formula  space group  system  method  remark  result  experimental value
PtTe2O8  C2/m  -  r2SCAN+rVV10  doubtful: two programs disagree under rev-vdW-DF2  b 6.303 Å  -
C24H56BiI9N4  P-1  -  hybrid DFT (HSE06)  -  b 10.65 Å; theoretical density 2.231 g/cm3; average nearest-neighbor distance 1.272 Å; distance from carbon to the closest atom in its first coordination shell 1.089 Å; first-shell C bond distance (max.) 1.098 Å  a = 8.535, b = 10.204, c = 14.076 Å (290 K, X-ray diffraction, on the paper's own axes)
BiNO2F6  Cmmm  -  HSE06+D3  -  b 6.966 Å; c lattice constant 5.777 Å; theoretical density 4.150 g/cm3; average nearest-neighbor distance 1.732 Å  -
Au9CuAg2  Cmmm  at 16 GPa  DFT (r2SCAN)  -  b 11.96 Å; c lattice constant 7.994 Å; theoretical density 18.19 g/cm3; average nearest-neighbor distance 2.756 Å; distance from copper to the closest atom in its first coordination shell 2.729 Å; ΔV/V0 -8.262 %  -
C17H22B10  P-1  pressurized to 1 GPa  rVV10  -  b 11.52 Å; theoretical density 1.338 g/cm3; average nearest-neighbor distance 1.170 Å; distance from hydrogen to the closest atom in its first coordination shell 1.085 Å; first-shell H bond distance (max.) 1.190 Å  C17H22B10 (P-1): a = 6.971, b = 11.76, c = 12.98 Å (single crystal, 293 K, single-crystal X-ray diffraction, on the paper's own axes)
C6H9InF3NO  P21/c  -  r2SCAN+D3(BJ)  doubtful: two programs disagree under rVV10  b 8.703 Å; conventional-cell β 91.81 degrees  -
KCNTe  Pbcm  -  DFT (PBEsol)  doubtful  b 6.856 Å; Te-site bond distance averaged over the first neighbor shell 2.023 Å  -
ZnV2O2F8  C2/m  pressurized to 1 GPa  rev-vdW-DF2  doubtful  b 6.493 Å  -
C30H32N2O2  P-1  at 2 GPa  r2SCAN+D3(BJ)  doubtful: two programs disagree under rVV10  b 7.908 Å; ΔV/V0 -10.22 %  -
C18H10Cl2N2O4  P21/c  -  r2SCAN+D3(BJ)  doubtful: two programs disagree under rVV10  b 3.746 Å  -
C5H5N3S  P-1  -  HSE06+D3  doubtful: two programs disagree under rVV10  b 7.420 Å  -
C22H16N2  P2_1/c  pressurized to 0.5 GPa  HSE06+D3  doubtful: two programs disagree under rVV10  b 7.421 Å  C22H16N2 (P21/c): a = 9.059, b = 7.515, c = 12.102 Å (single crystal, 120 K, single-crystal X-ray diffraction, on the paper's own axes)
C3H6N8O6  P-1  -  r2SCAN+D3(BJ)  doubtful: two programs disagree under rVV10  b 7.516 Å  a = 6.401, b = 7.644, c = 10.107 Å (single crystal, 298 K, single-crystal X-ray diffraction, on the paper's own axes)
C10H9NO2  P21  at 1 GPa  r2SCAN+D3(BJ)  doubtful: two programs disagree under rVV10  b 4.122 Å; ΔV/V0 -6.679 %  -
C7H10N2O2  P-1  pressurized to 6 GPa  r2SCAN+D3(BJ)  -  b 5.704 Å; c lattice constant 9.843 Å; theoretical density 1.829 g/cm3; average nearest-neighbor distance 1.118 Å; distance from carbon to the closest atom in its first coordination shell 1.074 Å; first-shell C bond distance (max.) 1.524 Å  -
RbVOCl4  C2  -  r2SCAN+D3(BJ)  doubtful: two programs disagree under rev-vdW-DF2  b 4.640 Å; c lattice constant 6.924 Å  -
CH4N2O  Pnma  at 6 GPa  HSE06+D3  doubtful: two programs disagree under rVV10  b 7.102 Å; ΔV/V0 -19.55 %  -
KAlTe2  C2/c  -  DFT (r2SCAN)  doubtful  b 11.47 Å  -
C6H15N3O7  P2_1  -  r2SCAN+D3(BJ)  -  b 5.419 Å; c lattice constant 12.67 Å; theoretical density 1.541 g/cm3; average nearest-neighbor distance 1.120 Å; conventional-cell β 94.49 degrees; distance from hydrogen to the closest atom in its first coordination shell 1.023 Å  a = 7.851, b = 5.441, c = 12.806 Å (X-ray diffraction, on the paper's own axes)
MgZn2  C2/c  under biaxial strain of +1.5% in the (001) plane  DFT (r2SCAN)  -  b 4.814 Å; theoretical density 5.185 g/cm3; distance from zinc to the closest atom in its first coordination shell 2.679 Å; first-shell Zn bond distance (max.) 3.139 Å  unstrained MgZn2 (η', distorted Ni2In (B8_2) type, P21/m): density 4.34 g/cm³ (density from lattice constants, precipitate in Al-Zn-Mg alloy, electron diffraction)
Al4N2AsSb  Pmm2  under biaxial strain of +2% in the (100) plane  DFT (r2SCAN)  -  b 7.462 Å; c lattice constant 5.501 Å  -
CdHfSi2O7  C2  -  DFT (r2SCAN)  doubtful: two programs disagree under PBEsol  b 8.560 Å; average Hf-site bond length (6 nearest neighbors) 2.072 Å  -
C7H8N2O2  P-1  -  rVV10  doubtful  b 8.970 Å; c lattice constant 10.18 Å  a = 4.462, b = 9.275, c = 10.541 Å (single crystal, 223 K, single-crystal X-ray diffraction, on the paper's own axes)
CO2 (carbon dioxide)  Pnma  -  HSE06+D3  -  b 5.291 Å; c lattice constant 3.783 Å; theoretical density 1.590 g/cm3; average nearest-neighbor distance 1.162 Å; d_min(C–any atom) 1.162 Å  CO2 (solid, Pa-3): density 1557 kg/m³, or 1.557 g/cm³ (198 K)
C12H4N4S3  Pna21  -  r2SCAN+D3(BJ)  -  b 18.86 Å; c lattice constant 8.303 Å; theoretical density 1.777 g/cm3; average nearest-neighbor distance 1.303 Å; distance from sulfur to the closest atom in its first coordination shell 1.610 Å; first-shell S bond distance (max.) 1.726 Å  a = 7.227, b = 18.902, c = 8.36 Å (173 K, diffraction, on the paper's own axes)
PdAu2F5  C2/m  +1% [100] uniaxial strain  r2SCAN+D3(BJ)  doubtful  b 10.29 Å; distance from gold to the closest atom in its first coordination shell 2.084 Å; first-shell Au bond distance (max.) 2.084 Å  -
VOF3 (vanadium trifluoride oxide)  Aem2  -  rev-vdW-DF2  -  b 8.177 Å; theoretical density 3.243 g/cm3; average nearest-neighbor distance 1.704 Å  VOF3 (phase not stated): density 2.459 g/cm³ (293 K, pycnometry)
C14H8Hg2I4S6  P-1  -  HSE06+D3  doubtful: the cell may not be fully relaxed  b 8.341 Å; c lattice constant 10.57 Å  a = 7.863, b = 8.193, c = 10.465 Å (single crystal, 100 K, single-crystal X-ray diffraction, on the paper's own axes)
InAsO4 (indium orthoarsenate)  C222_1  -  DFT (r2SCAN)  doubtful: two programs disagree under PBEsol  b 7.400 Å  -
monoclinic benzene (C6H6)  P21/c  at 0.5 GPa  HSE06+D3  -  b 5.475 Å; theoretical density 1.188 g/cm3; average nearest-neighbor distance 1.083 Å; distance from hydrogen to the closest atom in its first coordination shell 1.082 Å; first-shell H bond distance (max.) 1.083 Å  -
Mg2Au2Ga  Immm  -  DFT (r2SCAN)  doubtful  b 5.585 Å  -
C6H4BrNO  P2_1  pressurized to 2 GPa  r2SCAN+D3(BJ)  -  b 3.690 Å; theoretical density 2.303 g/cm3; average nearest-neighbor distance 1.211 Å; distance from bromine to the closest atom in its first coordination shell 1.888 Å; first-shell Br bond distance (max.) 1.888 Å; ΔV/V0 -13.05 %  C6H4BrNO (P21): a = 6.436, b = 3.837, c = 12.878 Å (single crystal, 100 K, single-crystal diffraction, on the paper's own axes)